DFT results

We ran DFT (PBEsol) on RuCoPtNi [P4mm] and found that its unit-cell edge length a is 2.625 angstrom and its lattice parameter c is 7.141 angstrom.
When Fe substituting for Ni in CoNi2Si6 [P-3m1] (12.5% Fe) is calculated with DFT (PBEsol), the unit-cell edge length a is 3.777 angstrom, the lattice parameter c is 9.249 angstrom, the average distance from the dopant site to its 8 nearest neighbors is 2.289 angstrom and the relative change in volume per atom is -0.209 %.
When chalcopyrite CuAlSe₂ is calculated with DFT (PBEsol), the unit-cell edge length a is 5.562 angstrom, the lattice parameter c is 11.04 angstrom, the theoretical density is 4.835 g/cm^3, the ⟨dNN⟩ is 2.398 angstrom and the mean Cu–neighbor distance (4 nearest neighbors) is 2.394 angstrom. In the lab, CuAlSe2 (I-42d) shows a = 5.617, c = 10.92 Å (chalcopyrite, 298 K) and a density of 4.7 g/cm³ (chalcopyrite).
When FeB-type HfSi is calculated with DFT (PBE), the unit-cell edge length a is 6.906 angstrom, the cell length b is 3.793 angstrom, the lattice parameter c is 5.249 angstrom, the theoretical density is 9.977 g/cm^3, the ⟨dNN⟩ is 2.592 angstrom and the closest atom–atom distance is 2.472 angstrom. Experimentally, it has a = 6.889, b = 3.772, c = 5.223 Å (diffraction, on the paper's own axes) and a density of 10.27 g/cm³ (FeB type).
When S on the C site (S_C) (next to 3 Ge and 1 Si) in GeSi₃C [P1] (sublattice concentration 1/6) is calculated with DFT (PBEsol), the unit-cell edge length a is 3.716 angstrom, the cell length b is 5.024 angstrom, the lattice parameter c is 9.498 angstrom, the average distance from the dopant site to its 4 nearest neighbors is 2.419 angstrom and the relative change in volume per atom is 3.776 %.
When Cu₃P [P3̄c1] is calculated with DFT (PBE), the unit-cell edge length a is 6.996 angstrom and the lattice parameter c is 7.208 angstrom. In experiments on it, a = 6.94, c = 7.14 Å (D0_21).
When Ta on the Zr site (Ta_Zr) (site 1 of 2) in HfZr₃O₈ [I4̄2m] (sublattice concentration 1/12) is calculated with DFT (r2SCAN), the unit-cell edge length a is 5.083 angstrom, the lattice parameter c is 10.42 angstrom, the average distance from the dopant site to its 4 nearest neighbors is 1.999 angstrom and the relative change in volume per atom is -0.258 %.
We ran DFT (r2SCAN) on Mg substituting for Na in ilmenite NaBiO3 [R-3] (1 in 6) and found that its unit-cell edge length a is 5.619 angstrom, its lattice parameter c is 15.36 angstrom, its average distance from the dopant site to its 6 nearest neighbors is 2.172 angstrom and its relative change in volume per atom is -2.227 %.
When S on the N site (S_N) (site 4 of 6) in Y₃ScIn₄Al₄N₁₂ [P3m1] (sublattice concentration 1/12) is calculated with DFT (PBEsol), the unit-cell edge length a is 6.460 angstrom, the lattice parameter c is 7.978 angstrom, the average distance from the dopant site to its 6 nearest neighbors is 2.486 angstrom and the relative change in volume per atom is 4.556 %.
When O on the N site (O_N) (site 3 of 3) in Hf₂Zr₃N₅ [R3̄m] (doped with 20% oxygen) is calculated with DFT (PBEsol), the unit-cell edge length a is 3.199 angstrom, the lattice parameter c is 39.39 angstrom, the average distance from the dopant site to its 6 nearest neighbors is 2.305 angstrom and the relative change in volume per atom is -0.010 %.
We ran DFT (PBE) on Mg on the Bi site (Mg_Bi) in NaYBi [I4/mmm] (doped with 10% magnesium) and found that its unit-cell edge length a is 4.473 angstrom, its lattice parameter c is 17.72 angstrom, its average distance from the dopant site to its 9 nearest neighbors is 3.304 angstrom and its relative change in volume per atom is 0.032 %.
We ran DFT (r2SCAN) on Al₃AsSb₂ [P3m1] and found that its unit-cell edge length a is 4.240 angstrom and its lattice parameter c is 21.00 angstrom.
When Lu₃AlO₆ [R3̄] is calculated with DFT (PBEsol), the unit-cell edge length a is 9.038 angstrom, the lattice parameter c is 10.40 angstrom, the theoretical density is 8.770 g/cm^3, the ⟨dNN⟩ is 2.007 angstrom and the mean Al–neighbor distance (6 nearest neighbors) is 1.945 angstrom.
When zinc-blende InAs [F4̄3m] is calculated with DFT (PBE), the unit-cell edge length a is 6.173 angstrom. Measurements on it find a = 6.058 Å (cubic).
When As on the Si site (As_Si) in Cr₃Si [Pm3̄n] (doped with 12.5% arsenic) is calculated with DFT (PBE), the unit-cell edge length a is 4.521 angstrom, the average distance from the dopant site to its 12 nearest neighbors is 2.551 angstrom and the relative change in volume per atom is 0.600 %.
We ran DFT (PBE) on Br on the S site (Br_S) in Al₂CS [R3m] (sublattice concentration 1/7) and found that its unit-cell edge length a is 3.459 angstrom, its lattice parameter c is 18.51 angstrom, its average distance from the dopant site to its 4 nearest neighbors is 2.623 angstrom and its relative change in volume per atom is 1.497 %.
When TiO₂ [Fd3̄m] is calculated with DFT (PBE), the unit-cell edge length a is 8.394 angstrom.
We ran PBE+D3(BJ) on In₃GaSe₃Te [P3m1] and found that its unit-cell edge length a is 4.047 angstrom, its lattice parameter c is 16.58 angstrom, its theoretical density is 5.497 g/cm^3, its ⟨dNN⟩ is 2.650 angstrom and its mean Te–neighbor distance (3 nearest neighbors) is 2.799 angstrom.
We ran DFT (PBE) on tetragonal perovskite BaTiO₃ and found that its unit-cell edge length a is 3.985 angstrom, its lattice parameter c is 4.203 angstrom, its theoretical density is 5.801 g/cm^3, its ⟨dNN⟩ is 2.086 angstrom and its mean Ba–neighbor distance (12 nearest neighbors) is 2.874 angstrom. In experiments on it, a = 3.992, c = 4.036 Å (ferroelectric tetragonal perovskite, 300 K) and the density is 6.02 g/cm³ (tetragonal, calculated from crystal structure).
When gamma-In₂Se₃ is calculated with DFT (PBEsol), the unit-cell edge length a is 7.149 angstrom and the lattice parameter c is 19.43 angstrom. Experimentally, it has a = 7.11, c = 19.34 Å (γ).
When N substituting for O (5-fold site) in CaIrO3 [Cmcm] (1 in 18) is calculated with DFT (r2SCAN), the unit-cell edge length a is 3.166 angstrom, the cell length b is 9.817 angstrom, the lattice parameter c is 7.294 angstrom, the average distance from the dopant site to its 2 nearest neighbors is 1.907 angstrom and the relative change in volume per atom is 0.199 %.
When Se substituting for As in Al2AsSb [Pmn21] (1 in 8) is calculated with DFT (PBEsol), the unit-cell edge length a is 4.230 angstrom, the cell length b is 8.388 angstrom, the lattice parameter c is 5.860 angstrom, the average distance from the dopant site to its 4 nearest neighbors is 2.573 angstrom and the relative change in volume per atom is 0.203 %.
When InAl₂N₃ [P3m1] is calculated with DFT (r2SCAN), the unit-cell edge length a is 3.241 angstrom and the lattice parameter c is 15.90 angstrom.
We ran DFT (PBEsol) on In₄PAs₃ [Amm2] and found that its unit-cell edge length a is 4.271 angstrom, its cell length b is 8.546 angstrom and its lattice parameter c is 12.07 angstrom.